Simulation summary

Crystal; Space group; Case; Functional; Remark; Result; lab value
KSb2Se4; P-1; neutral antisite Se on the Sb sublattice (5-fold site), 28-site supercell; DFT (r2SCAN); -; "computed widest gap near the Fermi level 0.528 eV; computed gap between filled and empty levels 0.299 eV"; -
Pd3In; Pm-3m; Mo substituting for In, 1 in 8; SCAN; -; density of states within about 0.4 eV of the Fermi level 0.583 states/eV per atom; -
ordered In0.125Ga0.875Sb; Pmm2; neutral Sb vacancy defect (site 6 of 6), pure-element reservoirs, 32-atom supercell; optB88-vdW; doubtful: it includes the strain energy of another functional's geometry; formation energy 2.2 eV; -
MnTe2; P-3m1; two-dimensional (2D) nanosheet, layer number N = 1; HSEsol; doubtful: this k-mesh is coarse for a metal; work function 4.9 eV; -
pseudo-hollandite TlCr5S8; -; neutral S vacancy defect (site 1 of 4), pure-element reservoirs, 28-atom supercell; r²SCAN+rVV10; "not the ground state; doubtful: it includes the strain energy of another functional's geometry"; formation energy 3.5 eV; -
InAlAsSb; Pm; P substituting for Sb (next to 1 Al and 3 In), 1 in 6; DFT (r2SCAN); -; substitution energy -0.6 eV; -
ordered ScSe0.5S0.5; P6_3/mmc; neutral Se vacancy defect, pure-element reservoirs, 32-atom supercell; DFT (r2SCAN); -; formation energy 4.5 eV; -
gamma-TeO2; -; Br-on-O substitution (next to 1 Te), 1/16 substitution; TASK; doubtful; computed widest gap near the Fermi level 1.626 eV; undoped TeO2 (α, P41212): optical gap = 3.75 eV
CoGeTe; Pbca; neutral antisite Te on the Co sublattice, 24-site supercell; DFT (r2SCAN); doubtful: the moment doesn't fit the electron count, so bands are partly filled on this k-mesh; "net spin moment of the cell 0.777 μB; largest spin moment on one atom 0.288 μB"; -
EuCdPb; P6_3mc; -; DFT (r2SCAN); doubtful: it includes the strain energy of another functional's geometry; formation energy -0.6 eV/atom; -
trirutile ZnTa2O6(001) slab; -; t_film = 9.2 Å; DFT (r2SCAN); -; ionization energy 8.1 eV; -
ordered Hf0.5Zr0.25Ti0.25N; P4/mmm; -; PBEsol+DMFT; -; "largest lasting moment of a d shell in the paramagnet 0.219 μB; largest instantaneous moment of a d shell 1.473 μB"; -
In5Cl3I2; C2/m; (010) surface, 9.5 Å film; EV93; -; ionization energy 4.7 eV; -
ordered Ba0.5Sr0.5Hg2; F-43m; -; hybrid DFT (HSE06); -; computed band gap 0.0 eV; -
GaAl4P4As; Cm; (010) surface, 3.9 Å film; hybrid DFT (HSE06); -; electron affinity 3.5 eV; -
Hf2MoRu; P4/mmm; neutral antisite Ru on the Hf sublattice, 32-site supercell; DFT (PBEsol); -; density of states within about 0.4 eV of the Fermi level 0.819 states/eV per atom; -
Y2I3; C2/m; Zr-on-Y substitution (9-fold site), 1/12 substitution; HSE06+D3(BJ); -; substitution energy 1.4 eV; -
TbNi2Si2; I4/mmm; Ga substituting for Si, 1 in 10; PET-OMat-S (machine-learned potential); -; substitution energy 0.8 eV; -
La3AlO; Pm-3m; -; DFT (r2SCAN); -; lattice constant a 5.039 Å; a = 5.032 Å (X-ray powder diffraction)
LaCrS3; Pnma; -; optB88-vdW; -; largest spin moment on one atom 3.013 μB; -
HfZrTiNi4As3P; Pm; -; hybrid DFT (HSE06); doubtful: it includes the strain energy of another functional's geometry; energy of mixing from HfZrTiNi4As4 and HfZrTiNi4P4 in the Pm structure 4.130 meV/atom; -
InAu2Sb(11-20) slab; R-3m; t_film = 4.2 Å; hybrid DFT (HSE06); doubtful; density of states within about 0.2 eV of the Fermi level 0.216 states/eV per atom; -
TaRuRhGa(100) slab; I-4m2; t_film = 10.3 Å; HISS; doubtful: it includes the strain energy of another functional's geometry; surface energy 2.9 J/m2; -
Rb2TaSCl5; I4mm; neutral Ta vacancy, 36-atom cell, from the pure elements; DFT (PBEsol); -; formation energy 6.2 eV; -
Ge2HfTiO6; R3m; (11-20) surface, 11.2 Å film; DFT (PBEsol); -; ionization energy 4.3 eV; -
ScHfPt4In2; P-6m2; W-on-Hf substitution, 1/4 substitution; DFT (PBEsol); -; substitution energy 3.3 eV; -
Sr4PbSe5(100) slab; I4/m; t_film = 4.9 Å; r²SCAN+rVV10; -; electron affinity 3.1 eV; -
ordered Cd0.2Hg0.2Zn0.6Te(010) slab; Cm; t_film = 6.6 Å; DFT (PBEsol); -; electron affinity 3.7 eV; -
WSb2S; C2/m; -; hybrid DFT (HSE06); -; computed band gap 0.0 eV; -
ordered BaPdSe0.5S1.5; Pm; -; PET-OMat-S+D3(BJ) (machine-learned potential); -; volume 26 Å³/atom; -
MgTaIrZn; F-43m; Cu substituting for Ir, 1 in 8; PET-OMat-S+D3(BJ) (machine-learned potential); -; substitution energy 2.1 eV; -
ordered YGa0.2Al0.8(110) slab; P4/mmm; t_film = 5.0 Å; DFT (PBEsol); -; work function 3.1 eV; -